Calculated properties

* CaMg15C8 in F-43m: r²SCANh average volume per atom 13.7 Å^3/atom
* cubic ZnTe: r²SCAN+rVV10 average volume per atom 28.2 Å^3/atom; vs experiment: volume 28.08 Å³/atom (diffraction)
* Ni8Ge16B in P1, spin polarization neglected: DFT-r2SCAN average volume per atom 14.8 Å^3/atom
* Mn6FeSnN2 in P4/mmm: DFT-r2SCAN average volume per atom 12.9 Å^3/atom
* K2HgSnSe4 in I-42m: r²SCAN+rVV10 average volume per atom 28.0 Å^3/atom; vs experiment: volume 28.27 Å³/atom (diffraction)
* LiTi2O4 in C2/m: DFT-r2SCAN average volume per atom 10.6 Å^3/atom; vs experiment: LiTi2O4 (Fd-3m): volume 10.55 Å³/atom (diffraction)
* Li6Ag2Sn in P-3m1: r²SCAN+rVV10 average volume per atom 16.8 Å^3/atom
* BaCaSn in Pnma: r²SCAN+rVV10 average volume per atom 37.5 Å^3/atom
* Ti2MoIr in Fm-3m: r²SCAN+rVV10 average volume per atom 14.9 Å^3/atom
* GdB2O4(OH) in P2_1: DFT-r2SCAN average volume per atom 10.0 Å^3/atom
* NaGdS2 in R-3m: DFT-r2SCAN average volume per atom 23.2 Å^3/atom; vs experiment: volume 23.16 Å³/atom (293 K, diffraction)
* YMoF6 in R-3: r²SCAN+U average volume per atom 17.9 Å^3/atom
* KCdAs in P4/nmm: DFT-r2SCAN average volume per atom 27.5 Å^3/atom
* pyrochlore Bi2Sn2O7 in Fd-3m: DFT-r2SCAN average volume per atom 13.7 Å^3/atom
* Pd3Se4 in R-3m: r²SCAN+rVV10 average volume per atom 19.5 Å^3/atom
* Sc4AgAlSi4 in P4/m: DFT-r2SCAN average volume per atom 17.6 Å^3/atom
* La5Pb3C in P6_3/mcm: DFT-r2SCAN average volume per atom 31.2 Å^3/atom
* Ag2HgSiSe4 in I-42m: HSE06+D3 average volume per atom 24.7 Å^3/atom
* Th2C in Fd-3m: DFT-r2SCAN average volume per atom 25.0 Å^3/atom
* TaNi2Se3 in P2_1/m: r²SCAN+rVV10 average volume per atom 19.2 Å^3/atom
* Y7Te2 in Pnma: r²SCAN+rVV10 average volume per atom 31.2 Å^3/atom
* Ag2ZnSiO4 in Pc: DFT-r2SCAN average volume per atom 13.0 Å^3/atom; vs experiment: volume 12.98 Å³/atom (diffraction)
* Ti3GaC2 in P63/mmc: DFT-PBEsol average volume per atom 12.2 Å^3/atom
* SrTaSe3 in P63/mmc: r²SCAN+rVV10 average volume per atom 25.1 Å^3/atom